Crystal, Symmetry, Case, Method, Remark, Result, experimental value
SbBN2, P-62m, -, PBE+D2, -, density of states N(E) averaged over approximately EF ± 0.4 eV 0.367 states/eV per atom, -
barium silver oxide (BaAg2O2), P-3m1, -, SevenNet-l3i5 (machine-learned potential), -, volume per atom 18.5 A^3/atom, -
zirconium tantalum carbide (ZrTa4C5), R-3m, pressure: 10 GPa, MACE-MPA-0 (machine-learned potential), -, volume per atom 11.2 A^3/atom, -
cooperite (platinum(II) sulfide), -, -0.75% (001) biaxial strain, PET-MAD-S 1.6 (machine-learned potential), -, wavenumber of the lowest-lying optical phonon at the Brillouin zone centre (negative if imaginary) 108.5 cm^-1, -
platinum indium antimonide (Pt2InSb), Pmn2_1, -, PET-OMAD-S (machine-learned potential), -, wavenumber of the lowest-lying optical phonon at the Brillouin zone centre (negative if imaginary) 63.35 cm^-1, -
O3-type NaCrS2, R-3m, -, PBEsol, -, volume per atom 17.4 A^3/atom, "volume 17.67 Å³/atom (4 K, diffraction)"
In4GaSb5, Imm2, +2.4% uniaxial strain along [001], r2SCAN, -, E_strain 2.671 meV atom⁻¹; σ_uniaxial (tensile > 0) 1.093 GPa, -
intermetallic Gd2In, P6_3/mmc, -, PBEsol, doubtful, density of states N(E) averaged over approximately EF ± 0.2 eV 1.029 states/eV per atom; spin polarization near the Fermi level 35.41 %, -
antifluorite Rb2Se, Fm-3m, at 4 GPa, SCAN, -, volume per atom 36.2 A^3/atom, Rb2Se (Fm-3m) at ambient pressure: volume 42.97 Å³/atom (diffraction)
hafnium zirconium tin sulfide (HfZrSn2S8), C2/m, uniaxially strained by +0.5% along [010], PBE, doubtful, hole effective mass (harmonic mean over directions) 0.385 m_0, -
ruthenium germanide (RuGe), Pm-3m, -, PBE, -, D_calc 10.30 g cm⁻³; ⟨dNN⟩ 2.630 Å; a-axis length 3.036 Å; mean bond length between the Ge site and its 8 nearest neighbours 2.630 Å, -
indium gallium aluminum oxide (In2GaAlO6), P-6m2, pressure: 8 GPa, GW (G0W0 from PBEsol), -, "computed direct gap Eg,dir 4.498 eV", -
ordered CdSe0.5Te0.5, P3m1, -1.5% (0001) biaxial strain, PET-MAD-S 1.6 (machine-learned potential), -, wavenumber of the lowest-lying optical phonon at the Brillouin zone centre (negative if imaginary) 30.96 cm^-1, -
platinum palladium nickel germanide (PtPdNi2Ge4), Pm, -, PET-OMat-S (machine-learned potential), -, wavenumber of the lowest-lying optical phonon at the Brillouin zone centre (negative if imaginary) 70.75 cm^-1, -
lanthanum lutetium aluminum oxide (LaLuAl2O6), R32, +1% (0001) biaxial strain, PBE+D3(BJ), -, hole effective mass (harmonic mean over directions) 0.936 m_0, -
ordered Sn0.5Ge0.5S, Cm, -, PBE, -, D_calc 4.550 g cm⁻³; ⟨dNN⟩ 2.608 Å; a-axis length 7.227 Å; unit-cell edge length b 3.959 Å; c-axis length 6.874 Å; interaxial angle β in the conventional cell 108.5 deg, -